β-indium monoselenide
functional: PBEsol+D3(BJ)
theoretical lowest direct band-gap energy E_dir: 0.270 eV
lab value: band gap = 1.27 eV (300 K, optical absorption)

AuAlCl4 in C2/m, at 4 GPa
functional: HSE06@PBE
theoretical lowest direct band-gap energy E_dir: 3.097 eV

ordered In0.5Ga1.5O3 in Cm, #8, -3% [100] uniaxial strain, lateral dimensions fixed
functional: HSE06@PBE
theoretical lowest direct band-gap energy E_dir: 3.522 eV
lab value: In0.5Ga1.5O3 (alloy, monoclinic beta-Ga2O3 type (dominant), C2/m): band gap = 4.55 eV (film)

orthorhombic indium monosulfide, under 1 GPa pressure
functional: WC
theoretical lowest direct band-gap energy E_dir: 1.361 eV
lab value: InS (orthorhombic, Pnnm) at ambient pressure: smallest direct gap = 2.58 eV (single crystal, 10 K, optical absorption)

beta-NaS in P63/mmc, -1.5% biaxial strain in the (11-20) plane
functional: HSE06@PBE
theoretical lowest direct band-gap energy E_dir: 2.368 eV

PbMgGe2N4 in Cm, #8, under 2 GPa pressure
functional: PBE0@PBE
theoretical lowest direct band-gap energy E_dir: 3.101 eV

ordered InSb0.25As0.75 in P3m1, #156
functional: PBEsol0
theoretical lowest direct band-gap energy E_dir: 0.728 eV

CSi3O8 in P3m1, #156
functional: SCAN
theoretical lowest direct band-gap energy E_dir: 5.824 eV

Al2InP3 in Imm2, #44
functional: HSE06@PBE
theoretical lowest direct band-gap energy E_dir: 2.356 eV

GeSi2O6 in C222, +1.2% biaxial strain in the (001) plane
functional: r2SCAN
theoretical lowest direct band-gap energy E_dir: 5.313 eV

Sc2GeSiO7 in Cm, +0.8% biaxial strain in the (010) plane
functional: HSE06
theoretical lowest direct band-gap energy E_dir: 6.521 eV

ordered Cd0.5Zn0.5Se in P3m1, #156, +1.5% uniaxial strain parallel to [0001]
functional: PBEsol
theoretical lowest direct band-gap energy E_dir: 0.555 eV
lab value: unstrained Cd0.5Zn0.5Se (alloy, F-43m): band gap = 2.1 eV (experimental value quoted from Adachi's 2009 compilation)

FeNaSe2 in C222_1, #20
functional: PBEsol
remark: doubtful: the gap is so narrow that the bands may be crossed or inverted
theoretical lowest direct band-gap energy E_dir: 0.108 eV

SnGe3S2Se2 in Pm, #6
functional: GW (G0W0 from PBE)
theoretical lowest direct band-gap energy E_dir: 1.337 eV

beryllium bromide (BeBr2) in Ibam, #72
functional: GW (G0W0 from PBE)
theoretical lowest direct band-gap energy E_dir: 7.757 eV

GeSb2Se4, 2D sheet, -0.75% in-plane biaxial strain
functional: HSE06@PBE
theoretical lowest direct band-gap energy E_dir: 0.800 eV

WSnO5 in Pm, #6
functional: PBEsol
theoretical lowest direct band-gap energy E_dir: 0.827 eV

Ti2CaSrO6 in P4/mmm, #123
functional: optB86b-vdW
theoretical lowest direct band-gap energy E_dir: 2.113 eV

TiSiC2 in P3m1, #156
functional: SCAN
theoretical lowest direct band-gap energy E_dir: 1.244 eV

BaSnS2 in P21/c, +2% uniaxial strain along [010], other dimensions held
functional: HSE06@PBE
theoretical lowest direct band-gap energy E_dir: 2.304 eV
lab value: unstrained BaSnS2 (monoclinic, P21/c): band gap = 2.4 eV

Sn2LaKO6 in P4/mmm, #123, under 2.5 GPa pressure
functional: PBEsol
theoretical lowest direct band-gap energy E_dir: 2.213 eV

TaVSe5 in Pm
functional: PBEsol
theoretical lowest direct band-gap energy E_dir: 0.525 eV

tetragonal PbTiO3 in P4mm, -0.75% uniaxial strain along [110]
functional: PBEsol0
theoretical lowest direct band-gap energy E_dir: 4.499 eV

wurtzite GaN in P63mc, at 3 GPa
functional: LDA
theoretical lowest direct band-gap energy E_dir: 2.073 eV
lab value: GaN (2H, P63mc) at ambient pressure: band gap = 3.39 eV (direct)